Computed values

At the PBEsol level, a 2D sheet of MgP2SnS6 (biaxial strain ε∥ = -1.6%) shows a theoretical minimum vertical band gap of 2.246 eV.
According to B3LYP, ScGaAl2N4 (P3m1) has a theoretical minimum vertical band gap of 4.489 eV.
At the LDA+SOC level, rock salt lead monosulfide (remark: doubtful: the gap is so narrow that the bands may be crossed or inverted) shows a theoretical minimum vertical band gap of 0.069 eV. As measured, it has a smallest direct gap of 0.41 eV (rocksalt, 300 K).
At the HSE06@PBE level, Cd2SSe (P3m1) shows a theoretical minimum vertical band gap of 1.554 eV.
According to PW91, LiCuCl2 (R-3m) (P = 9 GPa) has a theoretical minimum vertical band gap of 2.744 eV.
At the PBE level, In2GaAlO6 (Cm) (+0.8% uniaxial strain parallel to [010]) shows a theoretical minimum vertical band gap of 1.713 eV.
According to GW (G0W0 from PBEsol), TiZrO4 (Pmmn) (keeping the HfZrO4 lattice) has a theoretical minimum vertical band gap of 3.591 eV. Experimentally, unstrained TiZrO4 (alloy, Pbcn) has a band gap of 3.65 eV (diffuse reflectance at room temperature).
According to r2SCAN+rVV10, NaLuTi2O6 (Amm2) (at 7.5 GPa) has a theoretical minimum vertical band gap of 3.300 eV.
At the LDA level, Ge6SeTe5 (Cm) (+1% (001) biaxial strain) shows a theoretical minimum vertical band gap of 0.556 eV.
At the GLLB-SC level, wurtzite GaN (P63mc) (+1.5% biaxial strain in the (0001) plane, other dimensions held) shows a theoretical minimum vertical band gap of 2.943 eV. Experiment gives unstrained GaN (wurtzite, P63mc) a band gap of 3.4 eV (optical).
According to PBEsol, LaYAl2O6 (R32) (+2.4% biaxial strain in the (0001) plane, other dimensions held) has a theoretical minimum vertical band gap of 4.519 eV.
At the PBE0@PBE level, Ga6P5As (P3m1) shows a theoretical minimum vertical band gap of 2.518 eV.
According to HSEsol, BaSrZrTiO6 (Pmm2) (+3% (001) biaxial strain) has a theoretical minimum vertical band gap of 4.059 eV.
At the PBE0@PBE level, demicheleite-(Cl) (bismuth thiochloride) (-1% (001) biaxial strain) shows a theoretical minimum vertical band gap of 3.345 eV. Experimentally, unstrained BiSCl (Pnma) has a band gap of 1.9 eV (powder).
At the r2SCAN level, SnSi3O8 (Cmmm) (shear strain of +2.25% between the [010] and [001] directions) shows a theoretical minimum vertical band gap of 4.301 eV.
According to rVV10, PbSb2S2Te2 (R-3m) (remark: doubtful: the gap is so narrow that the bands may be crossed or inverted) has a theoretical minimum vertical band gap of 0.099 eV.
At the GFN1-xTB (tight binding) level, SiGe (P-3m1) (+1.5% (0001) biaxial strain) shows a theoretical minimum vertical band gap of 0.292 eV.
According to HSE06@PBE, Pb2SnS2Se (Cm) has a theoretical minimum vertical band gap of 0.620 eV.
According to HSE06@PBE, h-boron nitride (+2% (0001) biaxial strain) has a theoretical minimum vertical band gap of 4.676 eV. Measurements on BN (hexagonal (h-BN), P63/mmc) find a smallest direct gap of 6.4 eV (film, 300 K, photocurrent spectroscopy).
At the LDA level, LuYAl2O6 (P4/mmm) (P = 4 GPa) shows a theoretical minimum vertical band gap of 3.531 eV.
At the PBEsol level, Rb2AgSb (Cmcm) (+1.6% biaxial strain in the (100) plane, other dimensions held) shows a theoretical minimum vertical band gap of 1.204 eV.
At the LDA level, NaLaZn2Cd2P4 (Pm) shows a theoretical minimum vertical band gap of 0.663 eV.
According to HSE06@PBE, Mg2OsH6 (Fm-3m) (+3% (111) biaxial strain) has a theoretical minimum vertical band gap of 4.528 eV.
According to HSE06@PBE, CaZnO2 (R-3m) has a theoretical minimum vertical band gap of 4.785 eV.